How well do first-principles methods describe C4H10Cl2N2NiO2 (P21/c)?

### Volume
| source | value | notes |
|---|---|---|
| r²SCAN+rVV10 | 11.03 Å³/atom | calculated |
| lab | 11.57 Å³/atom | 150 K, diffraction |